Simulation summary

Q: What does DFT-PBE give for NbMnP in Pnma?
A: The formation energy is -0.9 eV per atom.

Q: What does DFT-PBEsol give for CsRbPb2I6 in P4/mmm (at 3 GPa)?
A: The volumetric strain is -12.00 %.

Q: What does PET-MAD-S 1.6 (machine-learned potential) give for rhombohedral Nb6TaC7 in R-3m (uniaxial ε_[11-20] = +3%, ε⊥ = 0)?
A: The E_strained − E_unstrained is 11.77 meV/atom and the uniaxial stress (+ tensile, − compressive) is 11.41 GPa.

Task: estimate the DFT-PBE result for marcasite-type FeSe2 (uniaxial strain ε = +2.4% along [010]) (remark: doubtful: the k-points may have missed a band edge, or a crossing of bands).
Answer: calculated band gap Eg 0.4 eV
Experimentally, unstrained FeSe2 (Pnnm) has a band gap of 0.9 eV.

Task: estimate the DFT-PBE result for orthorhombic NbCrO4 in Cmcm.
Answer: ρ 4.471 g/cm³, average nearest-neighbor distance 1.874 Å, cell parameter a 5.743 Å, lattice parameter b 8.824 Å, c-axis length 6.125 Å and average Nb-site bond length (4 nearest neighbors) 1.870 Å

Task: estimate the SevenNet-0 (machine-learned potential) result for wurtzite GaSb (uniaxial strain ε = -1.5% along [11-20]).
Answer: E_strained − E_unstrained 0.960 meV/atom and uniaxial stress (+ tensile, − compressive) -0.678 GPa

Q: What does DFT (r2SCAN) give for hexagonal RuTiP in P-62m (in the ScRuP lattice)?
A: The calculated band gap Eg is 0.0 eV.
As measured, unstrained RuTiP (P-62m) has a band gap of 0 eV (a metal, no gap).

Task: estimate the HSE06@PBE result for a sheet of AgBiCl4.
Answer: E_vac − E_CBM 4.2 eV

Task: estimate the SevenNet-0 (machine-learned potential) result for cubic Ba4Sb3 in I-43d.
Answer: atomic volume 42 A^3/atom

Q: What does DFT-PBE give for orthorhombic Sn2CuAu in Imm2 (+1.5% equibiaxial strain in (100))?
A: The mean density of states in a window of roughly ±0.2 eV centred on EF is 0.348 states/eV per atom, the E_strained − E_unstrained is 2.641 meV/atom and the average in-plane stress (tensile positive) is 1.348 GPa.

Q: What does DFT (r2SCAN) give for 2H-GaCuO2 (+2% equibiaxial strain in (0001))?
A: The atomic volume is 11 A^3/atom.
Experimentally, unstrained GaCuO2 (R-3m) has a volume of 11.32 Å³/atom (diffraction).

Task: estimate the DFT (r2SCAN) result for Mn3AsF12 in Im-3m.
Answer: net magnetization 0.9 μB per atom

Q: What does DFT (r2SCAN) give for trigonal ordered ZnTe0.5Se0.5 in P3m1?
A: The calculated Eg^dir is 1.034 eV.
In the lab, ZnTe0.5Se0.5 (alloy, F-43m) shows a band gap of 2.12 eV.

Task: estimate the DFT-PBEsol result for rhombohedral ZnGeN2 in R-3m (+1% equibiaxial strain in (10-10)).
Answer: ε⊥ (normal to the (10-10) plane) -0.549 %

Q: What does SevenNet-l3i5 (machine-learned potential) give for full-Heusler AlTaFe2 in Fm-3m?
A: The atomic volume is 13 A^3/atom.

Task: estimate the DFT (LDA) result for Co4TiAl3 in Im-3m (remark: doubtful).
Answer: Hill shear modulus 101.7 GPa, E_Hill 262.9 GPa, c11 297.6 GPa, c12 168.8 GPa and c44 138.1 GPa